Simulation summary

MoP₄(001) surface [No. 15], 5.4-Å-thick slab by DFT-PBEsol → work function 5.0 eV
NiTeSe [P3m1], (11-20) surface, 9.3 Å film by DFT-PBEsol → work function 4.8 eV
CoFe(001) surface [No. 13], 8.0-Å-thick slab by DFT-PBE → work function 4.0 eV
WPtPd(100) surface [No. 44], 6.9-Å-thick slab by DFT-PBE → work function 4.8 eV
γ-CuTi-type TiAg(100) surface, 7.2-Å-thick slab by DFT-r2SCAN → work function 3.5 eV
C54 TiSi₂(100) surface, 6.0-Å-thick slab by optB88-vdW → work function 4.2 eV [experimental value: TiSi2 (Fddd): work function = 4 eV]
TaWSe₄ [No. 12], free-standing 2D crystal, 2L by DFT-PBE → work function 5.3 eV
graphite (C) [No. 194], free-standing 2D crystal, 2L by DFT-HSE06 → work function 4.3 eV [experimental value: C (graphene, P63/mmc): work function = 4.6 eV (monolayer)]
SnSTe [No. 156], free-standing 2D crystal, 3L by PBE+D3(BJ) (remark: doubtful) → work function 4.8 eV
Ir₂ZnB₂(101) surface [No. 139], 5.8-Å-thick slab by LAK → work function 4.5 eV
L12 Pt3Zn [Pm-3m], (111) surface, 8.9 Å film by r2SCAN+rVV10 → work function 5.3 eV
MnP-type NiSi(100) surface, 13.0-Å-thick slab by DFT-r2SCAN → work function 5.0 eV [experimental value: NiSi (Pnma): work function = 4.84 eV (approximate value)]
TiWS₂Se₂, free-standing 2D crystal by DFT-r2SCAN → work function 6.0 eV
Si₃CGe₂(100) surface [No. 44], 7.2-Å-thick slab by DFT-PBEsol → work function 4.8 eV
Co₂NiSi₆(100) surface [No. 71], 7.5-Å-thick slab by DFT-PBEsol → work function 5.1 eV
CrB-type WB(001) surface, 6.2-Å-thick slab by DFT-r2SCAN → work function 4.5 eV
WMo₃(110) surface [No. 123], 9.0-Å-thick slab by DFT-PBE → work function 4.6 eV
Ru₃Ga₄(001) surface [No. 12], 9.6-Å-thick slab by DFT-PBEsol → work function 4.3 eV
3R-NbS₂, free-standing 2D crystal, 2L by r2SCAN+D3(BJ) → work function 6.2 eV
NiSi2 [Fm-3m], (111) surface, 15.6 Å film by DFT (LDA) → work function 4.8 eV [experimental value: NiSi2 (Fm-3m): work function = 5.03 eV]
FeS, Li substituting for Fe in a sheet, 12.5% Li by DFT-PBE → work function 4.7 eV
GeBi₂SeTe₃ [No. 160], free-standing 2D crystal, 2L by rev-vdW-DF2 (remark: doubtful) → work function 5.0 eV
MnP₂GeSe₆, neutral antisite Se on the P sublattice (Se_P) in a sheet, 30-atom simulation cell by DFT-PBE (remark: doubtful) → work function 5.0 eV
MoSe2, V substituting for Mo in a sheet, 25% V by DFT (LDA) → work function 5.8 eV